Computed values

| compound | space group | system | method | calculated bandgap [eV] | lab value |
|---|---|---|---|---|---|
| Pb2HfTiO6 | No. 123 | - | GW (G0W0@r2SCAN) | 2.98 | - |
| C6H4BrNO | No. 4 | at a pressure of 4 GPa | HSE06+D3 | 2.48 | - |
| W2Co2NiRh | No. 5 | - | HSE06 | 0.00 | - |
| C3H9ClSn | No. 11 | - | CAM-B3LYP | 8.97 | - |
| BeO | No. 136 | -1% biaxial strain parallel to (001) | PBE0@PBE | 9.89 | unstrained BeO (wurtzite, P63mc): band gap 10.6 eV |
| Hf3Rh | No. 63 | - | HSE06 | 0.00 | - |
| CdGaAsSe | No. 160 | - | evGW@r2SCAN | 1.27 | - |
| La6SiPb2 | No. 38 | - | r2SCAN | 0.00 | - |